DFT results

| crystal | space group | case | method | remark | result | experiment |
|---|---|---|---|---|---|---|
| Cr3Si-type Nb3Sb | - | at a pressure of 6 GPa | DFT (PBEsol) | - | electron-phonon coupling constant λ 0.295; electrons' mean free path at 300 K 6.748 nm | Nb3Sb (Pm-3n) at ambient pressure: electron–phonon coupling constant 0.3 (polycrystal, by McMillan's formula, McMillan equation) |
| TiWGe2 | P4mm, No. 99 | - | PET-MAD-S 1.6 (machine-learned potential) | - | volume 15.5 Å³ per atom | - |
| BaS3 | P-421m | -2% biaxial strain in the (110) plane | DFT (PBEsol) | - | bulk modulus 48 GPa | - |
| Al2AsSb | P-4m2 | at 4 GPa | DFT (PBEsol) | without LO-TO splitting | highest zone-center phonon frequency 375 cm⁻¹ | - |
| HfSiC2 | P3m1, No. 156 | - | PET-MAD-S 1.6 (machine-learned potential) | - | volume 13.1 Å³ per atom | - |
| NaLi5Sb2 | P3m1, No. 156 | - | DFT (PBE) | - | longitudinal speed of sound in a polycrystal 4.263 km/s; transverse speed of sound in a polycrystal 2.611 km/s; elastic Debye temperature 308.7 K | - |
| ZrTiC | R3m, No. 160 | - | DFT-LDA | - | formation energy -0.65 eV per atom | - |
| NiAs-type SnCu | - | +1% axial strain in the [0001] direction | DFT (PBEsol) | - | resistivity times mean free path, ρλ (in the basal plane) 8.572 10⁻¹⁶ Ω m²; resistivity times mean free path, ρλ (along c) 10.21 10⁻¹⁶ Ω m²; energy relative to the unstrained cell 0.758 meV/atom; uniaxial stress, positive in tension 1.300 GPa | - |
| NiGa | Pm-3m, No. 221 | in the RuGa lattice | DFT (r2SCAN) | - | bulk modulus 92 GPa | - |
| BeTe | F-43m | -1.6% biaxial strain in the (001) plane | DFT (PBEsol) | - | bulk modulus 66 GPa | unstrained BeTe (F-43m): bulk modulus 66.8 GPa |
| Hg2STe | R3m, No. 160 | - | PET-OMAD-S (machine-learned potential) | - | volume 29.9 Å³ per atom | - |
| CsCl-type IrAl | - | (001) in-plane biaxial strain of -1.5%, no out-of-plane cell relaxation | DFT (r2SCAN) | - | resistivity at 300 K 3.2 μΩ cm | - |